Ga2Tl2Se3Te in R3m, (0001) in-plane biaxial strain of +1.6% | PET-OMat-S+D3(BJ) (machine-learned potential) (remark: without LO-TO splitting) | top zone-centre optical mode: 270 cm-1
indium gallium aluminum phosphide (InGaAlP3) in P63mc | PBEsol (remark: without LO-TO splitting) | top zone-centre optical mode: 445 cm-1
Heusler SnRu2Ti in Fm-3m | PBEsol (remark: without LO-TO splitting) | top zone-centre optical mode: 228 cm-1
ordered Ga0.4Al0.6N in R3m | PBEsol (remark: without LO-TO splitting) | top zone-centre optical mode: 815 cm-1
ordered AlAs0.25Sb0.75 in Pmm2 | r²SCAN (remark: without LO-TO splitting) | top zone-centre optical mode: 354 cm-1
SiO2 in C2, (010) in-plane biaxial strain of -2.4% | r²SCAN (remark: without LO-TO splitting) | top zone-centre optical mode: 1228 cm-1; vs observed: unstrained SiO2 (P42/mnm): highest zone-centre phonon 966.2 cm⁻¹ (Raman)
Pt-Cd-Ag compound Pt6CdAg3 in Pm, +2.25% (010) biaxial strain, out-of-plane dimension fixed | PET-OMAD-S (machine-learned potential) (remark: without LO-TO splitting) | top zone-centre optical mode: 194 cm-1
calcium lanthanum nickel silicide (CaLaNi2Si4) in Amm2, external pressure of 4 GPa | r²SCAN (remark: without LO-TO splitting) | top zone-centre optical mode: 412 cm-1
Nb-Pt compound NbPt2 in Immm, +1.6% (001) biaxial strain, out-of-plane dimension fixed | HSE06 (remark: without LO-TO splitting) | top zone-centre optical mode: 180 cm-1
tin cadmium selenide (Sn5CdSe6) in C2/m | PET-MAD-S 1.6 (machine-learned potential) (remark: without LO-TO splitting) | top zone-centre optical mode: 144 cm-1
ordered GaAs0.4Sb0.6 in R3m | r²SCAN (remark: without LO-TO splitting) | top zone-centre optical mode: 258 cm-1
Zn3CdSe2Te2 in Pm | r²SCAN (remark: without LO-TO splitting) | top zone-centre optical mode: 208 cm-1
Ca-Ni-Pt-Ga compound Ca2NiPtGa in Imm2, external pressure of 3 GPa | MACE-MPA-0 (machine-learned potential) (remark: without LO-TO splitting) | top zone-centre optical mode: 207 cm-1
molybdenum nitride (MoN2) in P-6m2, (0001) in-plane biaxial strain of -2% | PET-MAD-S 1.6 (machine-learned potential) (remark: without LO-TO splitting) | top zone-centre optical mode: 1498 cm-1
rubidium zinc tin telluride (Rb2ZnSnTe4) in I-42m, fixed Rb2ZnGeTe4 cell | r²SCAN (remark: without LO-TO splitting) | top zone-centre optical mode: 204 cm-1
Sn3HfS6Se2 in C2/m | PET-OMat-S (machine-learned potential) (remark: without LO-TO splitting) | top zone-centre optical mode: 297 cm-1
SrRhGa in P4/nmm | PBEsol (remark: without LO-TO splitting) | top zone-centre optical mode: 234 cm-1
ordered WS0.75Se1.25 in P3m1, (0001) in-plane biaxial strain of -2.4% | PET-OMAD-S+D3(BJ) (machine-learned potential) (remark: without LO-TO splitting) | top zone-centre optical mode: 430 cm-1
Mg2Be2SeTe3 in R3m | PET-OMat-S (machine-learned potential) (remark: without LO-TO splitting) | top zone-centre optical mode: 509 cm-1
TiSi5C6 in P3m1 | PBEsol (remark: without LO-TO splitting) | top zone-centre optical mode: 900 cm-1
Ga3AlN2Sb2 in R3m | SevenNet-0 (machine-learned potential) (remark: doubtful: it relaxed to a cell whose proportions differ from the given one's by over 8%; without LO-TO splitting) | top zone-centre optical mode: 549 cm-1
magnesium tin telluride (Mg2SnTe3) in Immm | r²SCAN (remark: without LO-TO splitting) | top zone-centre optical mode: 204 cm-1
strontium scandium ruthenium oxide (Sr2ScRuO6) in Fm-3m | r²SCAN (remark: not the ground state; without LO-TO splitting) | top zone-centre optical mode: 831 cm-1
Fe3Co4Ge in P4/mmm, at 8 GPa | HSE06 (remark: without LO-TO splitting) | top zone-centre optical mode: 320 cm-1